Simulation summary

Ag2Al2S2TeSe (space group P1) by rSCAN -> calculated energy gap 1.92 eV
rhombohedral Y2Ga2Se (11-20) surface (space group R-3m), 6.1 Å film by r2SCAN -> calculated energy gap 0.00 eV
LaRhSn2 (space group Cmcm), (100) surface, 9.0 Å film by HSE12s -> calculated energy gap 0.00 eV
SrLaNiO4 (space group I4mm), (100) surface, 5.7 Å film by PBEsol+DMFT -> calculated energy gap 0.00 eV
Ru2IrSi3 (space group P4/mmm) by optB86b-vdW -> calculated energy gap 0.00 eV
monoclinic Pd6Cu2Ge (001) surface (space group C2/m), 15.4 Å film by HSE06 -> calculated energy gap 0.00 eV
orthorhombic CdHgAsBr (space group Pmma), sheet, 2 layers by SG4 -> calculated energy gap 1.14 eV
hexagonal TiAgIn (11-20) surface (space group P63/mmc), 4.6 Å film by HSE06 -> calculated energy gap 0.00 eV
orthorhombic CdHg4SeS3Te (space group C222) by LDA -> calculated energy gap 0.00 eV
rhombohedral FeCuSbAsO6 (space group R3) by HSEsol (remark: doubtful: the gap is so narrow that the bands may be crossed or inverted) -> calculated energy gap 0.14 eV
tetragonal CsMgBi (100) surface (space group P4/nmm), 12.5 Å film by HSE06 -> calculated energy gap 0.94 eV
cubic Ca2Sn (111) surface, 8.6 Å film by HSE06 -> calculated energy gap 1.24 eV [experiment: bulk Ca2Sn (PbCl2 type, Pnma): band gap = 0.9 eV]
tetragonal LaIr2Ge2 (100) surface (space group P4/nmm), 6.4 Å film by PBEsol -> calculated energy gap 0.00 eV [experiment: bulk LaIr2Ge2 (P4/nmm): band gap = 0 eV (a metal, no gap)]
orthorhombic Ti2ZnO (space group Cmcm) by HSE12s -> calculated energy gap 0.00 eV
Sr3SnGe2F18 (space group R32) by RS-DDH -> calculated energy gap 11.50 eV
orthorhombic Ba3AlInO6 (space group Cmcm) by r2SCANh -> calculated energy gap 2.39 eV